GaNiTlF6 (P312) | HSE06 | E_form: -2.51 eV atom⁻¹
Pd4AgAu3Zn2 (Amm2) | r2SCAN | E_form: -0.34 eV atom⁻¹
VSnS3Se (Ima2) | PBEsol | E_form: -0.57 eV atom⁻¹
CoScP (Pnma) | LDA (remark: doubtful: it includes the strain energy of another functional's geometry) | E_form: -1.27 eV atom⁻¹
RhRu5Ta6 (C2/m) | vdW-DF2 (remark: doubtful: it includes the strain energy of another functional's geometry) | E_form: -0.31 eV atom⁻¹
LiNbO3-type magnesium titanium trioxide (R3c) | HSE06 | E_form: -3.12 eV atom⁻¹; vs lab value: MgTiO3 (R-3): formation enthalpy -1570 kJ/mol (298 K, Kubaschewski's thermochemical tables)
SnSi4C3Ge2 (Imm2) | MACE-MPA-0 (machine-learned potential) (remark: doubtful: it includes the strain energy of another functional's geometry) | E_form: 0.21 eV atom⁻¹
KCsS (P4/nmm) | LDA (remark: doubtful: it includes the strain energy of another functional's geometry) | E_form: -1.17 eV atom⁻¹
GeP (R3m), sheet, 1 layer | BEEF-vdW (remark: doubtful: it includes the strain energy of another functional's geometry) | E_form: 0.04 eV atom⁻¹
Ga3SiCP3 (Pm) | PBEsol | E_form: -0.12 eV atom⁻¹
CaSr2O3 (Fddd) | r2SCAN | E_form: -3.07 eV atom⁻¹
Ga2InSc4N7 (I4mm) | HSE06 (remark: doubtful: it includes the strain energy of another functional's geometry) | E_form: -1.16 eV atom⁻¹
bismuth indate (Pnma) | r2SCAN | E_form: -1.56 eV atom⁻¹
AlMo2C (R3m) | r2SCAN | E_form: -0.19 eV atom⁻¹
CuIrS2 (P21/m) | PBEsol | E_form: -0.30 eV atom⁻¹
KCs2I3 (P-3m1) | PBEsol | E_form: -1.67 eV atom⁻¹
BaCa3Zr2Ti2O12 (R3m) | SevenNet-l3i5 (machine-learned potential) | E_form: -3.10 eV atom⁻¹
PdZn3Au10W2 (Amm2) | MACE-MPA-0 (machine-learned potential) | E_form: 0.17 eV atom⁻¹
AuCsTeSe2 (C2/c) | HSE06 | E_form: -0.56 eV atom⁻¹
SnIrSe4 (C2/m), atomically thin sheet, 1 monolayer | r2SCAN+D3(BJ) | E_form: -0.27 eV atom⁻¹
In2Sr3As4 (C2/m) | PET-OMat-S (machine-learned potential) | E_form: -0.81 eV atom⁻¹
BiMg8 (I4/mmm) | MS-PBEl (remark: doubtful: it includes the strain energy of another functional's geometry) | E_form: -0.05 eV atom⁻¹
TiAlCoCu2 (Cmcm) | TM (remark: doubtful: it includes the strain energy of another functional's geometry) | E_form: -0.38 eV atom⁻¹
Sn2HgCdCu4Te8 (Amm2) | PET-MAD-S 1.6+D3(BJ) (machine-learned potential) | E_form: -0.21 eV atom⁻¹